Calculated properties

r²SCAN predicts that CaO<sub>3</sub>Te (P2<sub>1</sub>) has a K<sub>0</sub> of 29 GPa.
r²SCAN predicts that CuTe<sub>4</sub>V<sub>2</sub> (Pm) has a formation energy from the elements of -0.43 eV/atom.
r²SCAN+rVV10 predicts that BaOTeZn (Cmcm) has a shear modulus of elasticity of 31 GPa and a Young's modulus of 78 GPa.
r²SCAN gives CaN<sub>3</sub>Ti<sub>2</sub> (Immm) a mass per unit volume of 4.15 g/cm3, a formation energy ΔE<sub>cp</sub> relative to the most competing phases of 28 meV atom⁻¹, an energy of cohesion of 6.02 eV/atom and a DOS at E<sub>F</sub> of 0.42 per eV per atom.
r²SCAN gives F<sub>6</sub>GeTl<sub>2</sub> (P-3m1) a formation energy from the elements of -2.46 eV/atom.
a search for hops corrected in HSE06 (with a learned potential, which alone relaxed some or all structures) gives TiGeO4 (Cmmm) (remark: here with no correction for the supercell's size) a lowest barrier to long-range interstitial Cu migration with the HSE06 hybrid functional of 0.191 eV.
the study of doping limits (r²SCAN, against HSE06's band edges) predicts that SrGaSbO5 (C2/c) has an n-type Fermi-level limit below E<sub>C</sub> of -0.18 eV and a p-type Fermi level limit above E<sub>v</sub> of 1.28 eV.
r²SCAN+rVV10 predicts that HRb<sub>3</sub>S<sub>2</sub> (P2<sub>1</sub>/c) has a mass per unit volume of 2.91 g/cm3, a formation energy ΔE<sub>cp</sub> relative to the most competing phases of 37 meV atom⁻¹ and an energy of cohesion of 2.87 eV/atom.
RPBE predicts that a (0001) slab of BCePt<sub>4</sub> (P6/mmm) has an energy of hydrogen adsorption with the revised Perdew–Burke–Ernzerhof (RPBE) functional of -0.48 eV, an energy of sulfur adsorption with the revised Perdew–Burke–Ernzerhof (RPBE) functional of -1.819 eV and a RPBE adsorption energy difference E<sub>ads</sub>(H) − E<sub>ads</sub>(S) of 1.34 eV.
r²SCAN predicts that AlPrZn (C2/m) has a K<sub>0</sub> of 62 GPa.
r²SCAN predicts that ZrZn11 (I41/amd) has a shear modulus of elasticity of 44 GPa and a Young's modulus of 115 GPa.
r²SCAN gives HgIn2S4 (Fd-3m) a mass per unit volume of 5.66 g/cm3, a formation energy ΔE<sub>cp</sub> relative to the most competing phases of -27 meV atom⁻¹ and an energy of cohesion of 3.08 eV/atom. Experimentally, HgIn2S4 (Fd-3m) has a density of 5.815 g/cm³ (spinel, X-ray density).
r²SCAN+rVV10 gives MgO<sub>4</sub>Se (Cmcm) a formation energy from the elements of -1.62 eV/atom. Measurements on MgO4Se (phase not stated) find a formation enthalpy of -968.51 kJ/mol (298 K).
r²SCAN predicts that a (201) slab of InSr<sub>2</sub>Zn<sub>2</sub> (C2/c) has an electron work function of 2.78 eV.
r²SCAN+D4 gives a (0001) slab of HfI<sub>6</sub>Li<sub>2</sub> (R-3) a surface energy γ of 0.07 J/m^2.
r²SCAN predicts that As<sub>4</sub>MoTa<sub>3</sub>W (Cm) has a shear modulus of elasticity of 86 GPa and a Young's modulus of 217 GPa.
HSE06, as a correction to r²SCAN+rVV10 gives the (101) face of InCu2BSe4 (I-4) an ionization energy of the lowest-energy surface (HSE06) of 5.71 eV and a HSE06 electron affinity of 3.78 eV.
r²SCAN gives BiGa<sub>8</sub>Pd<sub>16</sub>Zr<sub>7</sub> (Fm-3m) (remark: with spin-orbit coupling) a formation energy ΔE<sub>cp</sub> relative to the most competing phases of 92 meV atom⁻¹.
r²SCANh predicts that Bi<sub>16</sub>Mg<sub>7</sub>O<sub>48</sub>Tl (Fmmm) has a mass per unit volume of 8.10 g/cm3 and a formation energy ΔE<sub>cp</sub> relative to the most competing phases of 27 meV atom⁻¹.
r²SCAN+rVV10 gives a (101) slab of AsNbNi (Pnma) (nonmagnetic calculation) an electron work function of 4.77 eV.
the study of adsorption in HSE06 (starting from r²SCAN's structures) gives a (10-10) slab of wurtzite CdS a DFT-HSE06 adsorption energy of atomic hydrogen of 1.12 eV.
r²SCAN+U predicts that Mg<sub>7</sub>Mo<sub>16</sub>O<sub>32</sub>Pt (P1) has a net magnetization of 0.00 μ_B/atom.
the study of a defect (r²SCAN, against HSE06's band edges) gives a substitutional Rh impurity at the Ti site in O<sub>4</sub>SnTi (Cmmm) a defect formation energy at mid-gap under the most favorable growth conditions of 0.61 eV.
the study of adsorption in HSE06 (starting from r²SCAN's structures) gives the (001) surface of Sr3Zr2O7 (I4/mmm) a DFT-HSE06 adsorption energy of atomic fluorine of 0.74 eV.
RPBE predicts that a (11-20) slab of BiPd<sub>2</sub>Te (P-6m2) has a surface energy γ of 0.42 J/m^2.
r²SCAN+rVV10 predicts that a (11-2) slab of O<sub>32</sub>Pb<sub>7</sub>Ti<sub>12</sub>Zn (Cm) has a surface energy γ of 0.69 J/m^2.
G0W0 with spin-orbit coupling gives CdSSeZn (R3m) a calculated E<sub>gap</sub> of 1.85 eV. As measured, Cd0.5Zn0.5S0.5Se0.5 (wurtzite, P63mc) has a band gap of 2.45 eV (film, 300 K, optical transmission).
r²SCAN+rVV10 gives Ag<sub>2</sub>O<sub>4</sub>SiZn (Pc) a shear modulus of elasticity of 18 GPa and a Young's modulus of 52 GPa.
r²SCAN predicts that Er<sub>5</sub>P<sub>4</sub>Se (R-3m) has a K<sub>0</sub> of 94 GPa.
r²SCAN gives Ag<sub>24</sub>FeP<sub>23</sub>S<sub>24</sub> (Cm) a mass per unit volume of 4.58 g/cm3, a formation energy ΔE<sub>cp</sub> relative to the most competing phases of 69 meV atom⁻¹, an energy of cohesion of 3.23 eV/atom and a DOS at E<sub>F</sub> of 0.00 per eV per atom.
r²SCAN+U predicts that Cu<sub>16</sub>MgO<sub>24</sub>Sr<sub>7</sub> (C2) has a net magnetization of 0.00 μ_B/atom.
HSE gives O<sub>6</sub>Sr<sub>2</sub>TaY (P2<sub>1</sub>/c) a calculated minimum direct band gap of 5.55 eV, a calculated band gap with SOC of 5.48 eV, a mass per unit volume of 6.40 g/cm3 and a formation energy ΔE<sub>cp</sub> relative to the most competing phases of -36 meV atom⁻¹. In experiments on it, the optical gap is 4.7 eV (at room temperature, from the onset of optical absorption).